| formula | space group | system | method | atomic volume [Å3/atom] | lab value |
|---|---|---|---|---|---|
| C5H4N2O2 | P21/m | -1% uniaxial strain along [010] | r²SCAN+D3(BJ)-ATM | 9.5 | unstrained C5H4N2O2 (P21/m): volume 10.17 Å³/atom (293 K, diffraction) |
| AlY3O6 | R3 | at 9 GPa | DFT-PBEsol | 11.8 | - |
| SnHf4S7Se3 | P3m1 | - | PET-OMat-S+D3(BJ) (machine-learned potential) | 22.6 | - |
| BiLuBa2O6 | R-3 | - | MACE-MPA-0 (machine-learned potential) | 15.9 | - |
| Ba5Bi2OSe | P4/mmm | - | MACE-MPA-0 (machine-learned potential) | 39.1 | - |
| NiAs-type beryllium selenide | - | at 4 GPa | DFT (LDA) | 13.7 | - |
| NiAu7 | I4/mmm | - | PET-OMat-S (machine-learned potential) | 17.0 | - |
| ZnMgSeTe | R3m | - | WC | 27.3 | - |